## ordered AlP0.5Sb0.5 (11-20) (R3m, no. 160), thickness t = 8.3 Å
PBE0@PBE results
calculated bandgap: 2.20 eV

## In3Al3SbP2As3 (P31m), (10-10) surface, 6.2 Å film
HSE06@PBE results
calculated bandgap: 1.47 eV

## copper indium selenide (CuInSe2) (R3m, no. 160)
r2SCAN meta-GGA results
calculated bandgap: 0.00 eV
experiment: CuInSe2 (I-42d): band gap 1.01 eV

## Ru2Pt5Ge2Si2 (P3m1, no. 156)
MS2 results
calculated bandgap: 0.00 eV

## ordered GaP0.5As0.5 (110) (Pmc21, no. 26), thickness t = 3.4 Å
HSE06@PBE results
calculated bandgap: 2.72 eV
experiment: bulk GaP0.5As0.5 (alloy, F-43m): band gap 2.0 eV (300 K)

## CrFeB8 (110) (P2/m, no. 10), thickness t = 5.0 Å
DFT (PBE) results
remark: doubtful
calculated bandgap: 0.00 eV

## Ba2ZrSnO6 (P4/mmm, no. 123)
r2SCAN meta-GGA results
calculated bandgap: 2.99 eV
experiment: BaZr0.5Sn0.5O3 (alloy, Pm-3m): band gap 4.2 eV (UV-vis diffuse reflectance at room temperature)

## SiO2 (Cc), (010) surface, 4.3 Å film
DFT-LDA results
calculated bandgap: 5.45 eV
experiment: bulk SiO2 (phase not stated): band gap 9.0 eV (indirect)

## PtO2 (P63mc), sheet, 1 layer
PBE0@PBE results
calculated bandgap: 3.98 eV
experiment: PtO2 (P-3m1): band gap 1.8 eV (nanostructure, quoted from Jin et al.)

## Cs3Rb5Pb2Cl12 (R32, no. 155)
HSE06@PBE results
calculated bandgap: 5.39 eV

## ordered Sb2Se1.5S1.5 (P2/m, no. 10)
PBE+D3 results
calculated bandgap: 0.00 eV
experiment: Sb2Se1.5S1.5 (alloy, Pnma): band gap 1.33 eV (nanostructure, optical absorption)

## MoSeTe (P3m1)
DFT-LDA results
remark: doubtful: the gap is so narrow that the bands may be crossed or inverted
calculated bandgap: 0.14 eV